ordered PtSi<sub>0.75</sub>Ge<sub>0.25</sub> (Pm, #6), +1.5% biaxial strain in the (001) plane / PBE / volume per atom 16 Å³/atom
S<sub>3</sub>SeWZr (P3m1, #156) / rev-vdW-DF2 / volume per atom 21 Å³/atom
Ge<sub>4</sub>NiPdPt<sub>2</sub> (Pm, #6) / vdW-DF-cx / volume per atom 16 Å³/atom
CoNi<sub>2</sub>PdSi<sub>8</sub> (Cm, #8), -0.8% biaxial strain in the (001) plane / PBEsol / volume per atom 13 Å³/atom
CsCuF2 (R-3m) / LDA / volume per atom 16 Å³/atom
ordered Ga<sub>0.5</sub>Al<sub>0.5</sub>P (R3m, #160), +4.5% biaxial strain in the (0001) plane / PBEsol / volume per atom 22 Å³/atom
α-cristobalite-like CO<sub>2</sub> (P4<sub>1</sub>2<sub>1</sub>2, #92), -2.4% biaxial strain in the (001) plane / r2SCAN / volume per atom 7 Å³/atom [experiment: unstrained CO2 (Pa-3): volume 14.82 Å³/atom (150 K, diffraction)]
NbSe<sub>8</sub>W<sub>3</sub> (P-6m2, #187) / PBE+D3(BJ) / volume per atom 20 Å³/atom
BaSrZr2O6 (Fm-3m) / PBE / volume per atom 15 Å³/atom
BaSb<sub>2</sub> (P2<sub>1</sub>/m, #11) / PET-MAD-S 1.6 (machine-learned potential) (remark: doubtful: it relaxed to a cell whose proportions differ from the given one's by over 8%) / volume per atom 36 Å³/atom
AuCl<sub>3</sub>In<sub>2</sub> (P-3m1, #164) / PET-OMat-S (machine-learned potential) / volume per atom 29 Å³/atom
HfPdSi (Pnma) / PBE / volume per atom 16 Å³/atom [experiment: volume 16.05 Å³/atom (diffraction)]
ordered PbZr<sub>0.5</sub>Ti<sub>0.5</sub>O<sub>3</sub> (P4/mmm, #123), started as Cmmm / r2SCAN / volume per atom 13 Å³/atom
MgZn2S2Se (P3m1) / PET-OMat-S+D3(BJ) (machine-learned potential) / volume per atom 21 Å³/atom
As<sub>3</sub>CsHg<sub>4</sub> (P4/mmm, #123) / PBE / volume per atom 29 Å³/atom
CSn<sub>2</sub> (P3m1, #156) / PBEsol / volume per atom 20 Å³/atom